Calculated properties

| formula | symmetry | case | theory | result | measured |
|---|---|---|---|---|---|
| Sr2Ag4ZnSn3 | C222 | La substituting for Sr, 1 in 6 | GGA-PBEsol | cell parameter a 6.455 angstrom; lattice parameter b 6.467 angstrom; unit-cell edge length c 11.29 angstrom; mean dopant-site bond length (CN = 16) 3.546 angstrom; volume change per atom -0.760 % | - |
| magnesium germanium phosphide | P-4m2 | substitutional Sb impurity at the P site, substitution level 1/16 | r²SCAN | cell parameter a 3.879 angstrom; unit-cell edge length c 5.951 angstrom; mean dopant-site bond length (CN = 4) 2.661 angstrom; volume change per atom 2.271 % | - |
| Ti5Ge3N | P63/mcm | C substituting for N, 1 in 4 | r²SCAN | cell parameter a 7.501 angstrom; unit-cell edge length c 5.255 angstrom; mean dopant-site bond length (CN = 6) 2.155 angstrom; volume change per atom 0.431 % | - |
| Co2Ag2Cu | R3m | - | r²SCAN | cell parameter a 2.672 angstrom; unit-cell edge length c 33.54 angstrom | - |
| CaTi2O4-type magnesium aluminum oxide | - | substitutional W impurity at the Al site, substitution level 1/12 | HSE | cell parameter a 2.804 angstrom; lattice parameter b 9.240 angstrom; unit-cell edge length c 9.436 angstrom; mean dopant-site bond length (CN = 6) 2.075 angstrom; volume change per atom 2.873 % | - |
| BaAg2GaSn | P4/nmm | - | r²SCAN | cell parameter a 4.810 angstrom; unit-cell edge length c 10.88 angstrom | - |
| wurtzite indium(III) phosphide | - | substitutional Sb impurity at the P site, doped with 12.5% antimony | r²SCAN | cell parameter a 4.225 angstrom; unit-cell edge length c 6.941 angstrom; mean dopant-site bond length (CN = 4) 2.743 angstrom; volume change per atom 4.124 % | - |
| Ni5Al2Ge | C2/m | substitutional As impurity at the Ge site, substitution level 1/4 | r²SCAN | cell parameter a 5.231 angstrom; lattice parameter b 5.234 angstrom; mean dopant-site bond length (CN = 12) 2.547 angstrom; volume change per atom 0.208 % | - |
| ferroelectric LN | R3c | substitutional K impurity at the Li site, substitution level 1/8 | r²SCAN | cell parameter a 5.269 angstrom; unit-cell edge length c 13.87 angstrom; mean dopant-site bond length (CN = 6) 2.522 angstrom; volume change per atom 5.094 % | - |
| chalcopyrite zinc tin arsenide | - | substitutional Pd impurity at the Zn site, substitution level 1/8 | r²SCAN | cell parameter a 5.861 angstrom; unit-cell edge length c 11.79 angstrom; mean dopant-site bond length (CN = 4) 2.431 angstrom; volume change per atom 0.028 % | - |
| L12 PdCu3 | Pm-3m | Li substituting for Pd, 1 in 8 | GGA-PBEsol | cell parameter a 3.646 angstrom; mean dopant-site bond length (CN = 12) 2.556 angstrom; volume change per atom -0.638 % | - |
| KH3Cu2S2O10 | C2/m | - | r²SCAN | cell parameter a 8.964 angstrom; lattice parameter b 6.246 angstrom; unit-cell edge length c 7.708 angstrom | a = 8.955, b = 6.265, c = 7.628 Å (diffraction, on the paper's own axes) |
| Co3Pt2Al | - | (110) film, thickness ≈ 8 Å, indexed as {110} in the underlying tetragonal cell | GGA-PBEsol | cell parameter a 3.802 angstrom; lattice parameter b 10.23 angstrom; nearest-neighbor distance averaged over all atoms 2.457 angstrom; height difference Δz between the highest and lowest atoms 6.216 angstrom | - |
| SrSnS2 | Pmc21 | O substituting for S (next to 4 Sn and 2 Sr), 1 in 16 | GGA-PBEsol | cell parameter a 4.116 angstrom; lattice parameter b 4.192 angstrom; unit-cell edge length c 11.69 angstrom; mean dopant-site bond length (CN = 6) 2.813 angstrom; volume change per atom -1.629 % | - |
| MnNi3Zn2 | P4/mmm | substitutional Al impurity at the Zn site, substitution level 1/8 | r²SCAN | cell parameter a 2.896 angstrom; unit-cell edge length c 8.515 angstrom; mean dopant-site bond length (CN = 14) 2.645 angstrom; volume change per atom 0.127 % | - |
| In4P3Sb | P1 | substitutional Te impurity at the Sb site, substitution level 1/4 | r²SCAN | cell parameter a 4.297 angstrom; lattice parameter b 7.431 angstrom; unit-cell edge length c 7.500 angstrom; mean dopant-site bond length (CN = 4) 2.888 angstrom; volume change per atom 1.154 % | - |
| CdZn2Te3 | Cm | B substituting for Zn, 1 in 10 | r²SCAN | cell parameter a 7.611 angstrom; lattice parameter b 13.23 angstrom; unit-cell edge length c 4.373 angstrom; mean dopant-site bond length (CN = 4) 2.396 angstrom; volume change per atom -1.803 % | - |
| HgZn4S4Se | R3m | substitutional Cd impurity at the Hg site, substitution level 1/4 | r²SCAN | cell parameter a 3.907 angstrom; unit-cell edge length c 48.43 angstrom; mean dopant-site bond length (CN = 4) 2.526 angstrom; volume change per atom -0.116 % | - |
| Zn2InPN4 | Pmn21 | - | r²SCAN | cell parameter a 6.389 angstrom; lattice parameter b 5.513 angstrom; unit-cell edge length c 5.226 angstrom | - |
| La8GeTe4S3 | R-3m | - | r²SCAN | cell parameter a 8.723 angstrom; unit-cell edge length c 22.20 angstrom | - |
| CuGa4Al | I4/mcm | - | r²SCAN | cell parameter a 6.267 angstrom; unit-cell edge length c 10.03 angstrom | - |
| NaTlCdTe2 | C2/m | - | r²SCAN | cell parameter a 18.20 angstrom; lattice parameter b 4.808 angstrom; unit-cell edge length c 8.878 angstrom | - |
| ZrVO4 | P2/c | - | r²SCAN | cell parameter a 4.859 angstrom; lattice parameter b 5.153 angstrom; unit-cell edge length c 5.020 angstrom | - |
| 6R-tantalum diselenide | - | substitutional As impurity at the Se site (site 1 of 4), substitution level 1/16 | r2SCAN+D3(BJ) | cell parameter a 3.466 angstrom; unit-cell edge length c 37.74 angstrom; mean dopant-site bond length (CN = 3) 2.560 angstrom; volume change per atom -0.339 % | - |